First-principles data

K2PtC2 [P-3m1] (+2% uniaxial strain along [11-20]) was studied in PBE, where its computed smallest direct gap equals 0.925 eV.

HfRuN2 [P4/mmm] was studied in PBEsol, where its magnetic moment equals 0.11 μB/atom.

Within HSE06, hexagonal Na3Sb (-1.5% biaxial strain in the (0001) plane) is found to have a computed band gap of 1.10 eV. In the lab, Na3Sb (hexagonal, Na3As type, P63/mmc) shows a band gap of 1.1 eV (n-type).

Within LDA, Ta3Mo [P4/mmm] (-2.25% biaxial strain in the (001) plane, other dimensions held) is found to have a computed band gap of 0.00 eV.

Within MACE-MPA-0 (machine-learned potential), CuS [P4_2/mmc] (+1% uniaxial strain along [110]) is found to have an energy relative to the unstrained cell of 0.115 meV/atom and a uniaxial stress, positive in tension of 0.205 GPa.

HfZrGe2O8 [I-4] was studied in PBEsol (remark: doubtful), where its hole mass (harmonic mean over directions) equals 1.428 m_e.

Within PBE, half-Heusler TaFeSb [F-43m] (remark: doubtful) is found to have a formation energy of -0.30 eV/atom.

Within WC, HfNbTi2O8 [Cmm2] (+4.5% shear strain between [100] and [001]) (remark: doubtful) is found to have a density of states within about 0.4 eV of the Fermi level of 0.354 states/eV per atom and a spin polarisation near the Fermi level of 28.24 %.

fluorite-type CoSi2 was studied in optB88-vdW, where its density of states within about 0.2 eV of the Fermi level equals 0.354 states/eV per atom and its mean Fermi velocity equals 7.320 10⁵ m/s.

Rh2InGe3 [Fmm2] was studied in LAK, where its computed band gap equals 0.00 eV.

Within HSE06@PBE, hexagonal Li3Sb [P63/mmc] (at 3 GPa) is found to have a computed band gap of 0.78 eV. As measured, Li3Sb (hexagonal, P63/mmc) has a band gap of 1.0 eV (n-type).

ZrO2 [Pca21] (+2% biaxial strain in the (100) plane, other dimensions held) was studied in LDA (remark: doubtful), where its electron effective mass equals 1.64 m_e.

Within PBE+D3, NaLaS2 [I4_1/amd] (started as I41/amd) (remark: doubtful: it includes the strain energy of another functional's geometry) is found to have a formation energy of -2.00 eV/atom.

Co2GaSn [P4/mmm] was studied in PBE (remark: doubtful: the average over energy may be far from the value at the Fermi level itself, and can even change the other way), where its density of states within about 0.2 eV of the Fermi level equals 0.433 states/eV per atom and its spin polarisation near the Fermi level equals 19.07 %.

Within PET-OMat-S (machine-learned potential), YAlO3 [R-3c] (-3.6% uniaxial strain along [0001], other dimensions held) is found to have an energy relative to the unstrained cell of 15.64 meV/atom and a uniaxial stress, positive in tension of -14.04 GPa.

Within PBE, MgCd [P3m1] (+1.5% biaxial strain in the (0001) plane) (remark: doubtful: the k-mesh, or the interpolation on it, may be too coarse) is found to have a density of states within about 0.2 eV of the Fermi level of 0.417 states/eV per atom.

Within r2SCAN, Sr2NbPbO6 [P4/mmm] is found to have a density of states at the Fermi level of 0.083 states/eV per atom.

Within PBE, Cs2PbZnBr6 [Pmm2] (at 3 GPa) is found to have a computed smallest direct gap of 2.210 eV.

W2Se3Te [P-6m2] (P3m1 order with 15% unlike pairs) was studied in vdW-DF-C09, where its hole mass (harmonic mean over directions) equals 0.997 m_e.

Pb2ZrSnO6 [Pmm2] was studied in PBE0@PBE, where its computed band gap equals 4.08 eV.

Co2NiAg [I4/mmm] was studied in PET-OMat-S (machine-learned potential), where its formation energy equals 0.32 eV/atom.

Within PBEsol, Ba2TiSnO6 [P4/mmm] (+1.5% biaxial strain in the (110) plane) is found to have a computed band gap of 2.19 eV.

Within WC, LiAlS2 [P3m1] (-3% biaxial strain in the (0001) plane) is found to have a volume of 18.9 Å³/atom.

Within SevenNet-0 (machine-learned potential), Si2GeO6 [C2] is found to have a volume of 13.7 Å³/atom.

Within WC, rock-salt ScSe [Fm-3m] (+1.6% uniaxial strain along [111]) is found to have a lowest optical phonon at the zone centre (negative if imaginary) of 237.3 cm⁻¹.

Li4V3GaO8 [C2/m] was studied in PBE+U, where its formation energy equals -2.44 eV/atom.

WRe3 [Pmma] was studied in PBEsol, where its formation energy equals 0.22 eV/atom.

AuBiTe2 [P3m1] was studied in PET-OMAD-S (machine-learned potential), where its volume equals 35.8 Å³/atom.

Within PBEsol, wurtzite GaAs [P6_3mc] (+4.5% shear strain between [11-20] and [1-100]) is found to have an energy relative to the unstrained cell of 6.094 meV/atom and a shear stress of 1.880 GPa.

Within PBE, NaH6TeO6F [R3] (remark: doubtful) is found to have a hole mass (harmonic mean over directions) of 6.364 m_e.

Within PBEsol, CoPd [P3m1] (+1.5% uniaxial strain along [1-100]) is found to have a density of states within about 0.2 eV of the Fermi level of 0.944 states/eV per atom, a spin polarisation near the Fermi level of -67.78 %, a largest spin moment on one atom of 1.944 μB, an energy relative to the unstrained cell of 2.187 meV/atom and a uniaxial stress, positive in tension of 3.619 GPa. As measured, unstrained Co0.5Pd0.5 (alloy, Fm-3m) has an ordered moment of 1.97 μB (for Co, magnetic diffuse neutron scattering).

Within vdW-DF, NaInW2O8 [P2/c] (P2/c order with 100% unlike pairs) (remark: doubtful: it includes the strain energy of another functional's geometry) is found to have an energy relative to the P2/c order with 0% unlike pairs of 9.921 meV/atom.